Calculated properties

* tetragonal Co6MgTa (P4/mmm): BLYP density of states within about 0.2 eV of the Fermi level 1.294 states/eV per atom, spin polarisation near the Fermi level -88.22 %, largest spin moment on one atom 1.586 μB
* CsRbOsCl4Br2 (I-4m2): PBEsol density of states within about 0.2 eV of the Fermi level 0.638 states/eV per atom, spin polarisation near the Fermi level -99.74 %, shear modulus (Hill average) 6.62 GPa, Young's modulus (Hill average) 16.89 GPa, elastic constant C11 23.31 GPa, elastic constant C12 6.42 GPa
* MgSnBi2 (P4/mmm): LAK (remark: doubtful) density of states within about 0.2 eV of the Fermi level 0.463 states/eV per atom, mean Fermi velocity 8.198 10⁵ m/s
* γ′-AlPt3, -1% biaxial strain in the (111) plane: r2SCAN density of states within about 0.2 eV of the Fermi level 0.638 states/eV per atom, mean Fermi velocity 4.037 10⁵ m/s, energy relative to the unstrained cell 4.312 meV/atom, mean in-plane stress, positive in tension -4.826 GPa
* Hf2ZrVMn2Si4 (Cm): HISS+SOC density of states within about 0.2 eV of the Fermi level 0.313 states/eV per atom
* tetragonal CuPt5Si (P4/mmm): HSE06 density of states within about 0.2 eV of the Fermi level 0.574 states/eV per atom
* tetragonal Fe3OsTa4 (P4/mmm): HSE06 density of states within about 0.2 eV of the Fermi level 0.586 states/eV per atom, spin polarisation near the Fermi level 26.26 %, largest spin moment on one atom 2.722 μB
* hexagonal AsHfPd (P-62m): TM density of states within about 0.2 eV of the Fermi level 0.626 states/eV per atom
* EuSi2 (I41/amd): PBEsol+U density of states within about 0.2 eV of the Fermi level 0.299 states/eV per atom, spin polarisation near the Fermi level 6.07 %, largest spin moment on one atom 6.666 μB
* orthorhombic MoN2Ta (Pmma): PBEsol density of states within about 0.2 eV of the Fermi level 0.434 states/eV per atom, shear modulus (Hill average) 187.6 GPa, Young's modulus (Hill average) 480.8 GPa, Poisson's ratio (Hill average) 0.281, longitudinal speed of sound in a polycrystal 7.033 km/s, transverse speed of sound in a polycrystal 3.878 km/s
* rhombohedral AgHg2Mg4Rh (R-3m): SCAN density of states within about 0.2 eV of the Fermi level 0.314 states/eV per atom
* CoPd (P3m1): optB88-vdW density of states within about 0.2 eV of the Fermi level 0.924 states/eV per atom, mean Fermi velocity 3.482 10⁵ m/s, spin polarisation near the Fermi level -59.38 %, largest spin moment on one atom 1.765 μB; vs experimental value: CoPd (alloy, Fm-3m): ordered moment 2 μB (for Co, neutron diffuse scattering)
* cubic MgPtSn (F-43m): AM05 density of states within about 0.2 eV of the Fermi level 0.431 states/eV per atom, mean Fermi velocity 9.539 10⁵ m/s
* orthorhombic FeLuSi (Cmcm): LDA density of states within about 0.2 eV of the Fermi level 0.892 states/eV per atom, spin polarisation near the Fermi level -28.93 %, largest spin moment on one atom 0.778 μB
* tetragonal Co3MoPt3Ti (P-4m2), -2.25% biaxial strain in the (001) plane, other dimensions held: r2SCAN density of states within about 0.2 eV of the Fermi level 0.632 states/eV per atom, spin polarisation near the Fermi level -31.05 %, largest spin moment on one atom 1.716 μB
* trigonal Al6CoCu3 (P3m1), -0.5% uniaxial strain along [1-100]: r2SCAN density of states within about 0.2 eV of the Fermi level 0.173 states/eV per atom, energy relative to the unstrained cell 0.249 meV/atom, uniaxial stress, positive in tension -1.065 GPa
* hexagonal Al2Cr (P6/mmm): PBEsol density of states within about 0.2 eV of the Fermi level 0.719 states/eV per atom
* monoclinic Pd2PtZn6 (C2/m), -2.25% biaxial strain in the (001) plane, other dimensions held: r2SCAN density of states within about 0.2 eV of the Fermi level 0.240 states/eV per atom, energy relative to the unstrained cell 14.77 meV/atom, mean in-plane stress, positive in tension -7.900 GPa
* monoclinic S6SnTaZr (Cm): r2SCAN+rVV10 density of states within about 0.2 eV of the Fermi level 0.242 states/eV per atom
* orthorhombic Pd3Pt3Sc2 (Pmmm): WC density of states within about 0.2 eV of the Fermi level 0.817 states/eV per atom
* B2 NiMn (Pm-3m), +2% uniaxial strain along [001]: PBEsol+SOC density of states within about 0.2 eV of the Fermi level 0.747 states/eV per atom, largest spin moment on one atom 3.423 μB, largest orbital moment on one atom, in size 0.048 μB
* trigonal AsSbZn (P3m1), -4.5% biaxial strain in the (0001) plane, other dimensions held: HSE06 density of states within about 0.2 eV of the Fermi level 0.271 states/eV per atom, mean Fermi velocity 11.58 10⁵ m/s
* hexagonal RuSiZr (P-62m): r2SCAN density of states within about 0.2 eV of the Fermi level 0.414 states/eV per atom
* cubic GaSe (Fm-3m): HSE06 density of states within about 0.2 eV of the Fermi level 0.400 states/eV per atom, mean Fermi velocity 9.778 10⁵ m/s
* tetragonal MoNi2Si4Zr (P4mm): vdW-DF3-opt2 density of states within about 0.2 eV of the Fermi level 0.714 states/eV per atom
* SbTe3 (Cmcm): vdW-DF-cx density of states within about 0.2 eV of the Fermi level 0.580 states/eV per atom
* orthorhombic Si6VW2 (Immm), at 8 GPa: r2SCAN density of states within about 0.2 eV of the Fermi level 0.275 states/eV per atom
* hexagonal GeNi3SiTi (P-6m2): rSCAN density of states within about 0.2 eV of the Fermi level 0.669 states/eV per atom
* cubic Bi2PbSn (Fm-3m): r2SCAN+SOC density of states within about 0.2 eV of the Fermi level 0.619 states/eV per atom, mean Fermi velocity 9.561 10⁵ m/s
* orthorhombic Nb5Ni (Cmmm), +2% uniaxial strain along [001], other dimensions held: r2SCAN density of states within about 0.2 eV of the Fermi level 0.989 states/eV per atom, energy relative to the unstrained cell 4.977 meV/atom, uniaxial stress, positive in tension 5.120 GPa
* ε-Ag3Sn (Pmmn): r2SCAN-L density of states within about 0.2 eV of the Fermi level 0.276 states/eV per atom
* tetragonal Co4Sc5Si (P4/mmm): PBEsol density of states within about 0.2 eV of the Fermi level 0.452 states/eV per atom, shear modulus (Hill average) 51.04 GPa, Young's modulus (Hill average) 133.5 GPa, elastic constant C11 176.4 GPa, elastic constant C12 74.59 GPa, elastic constant C13 94.35 GPa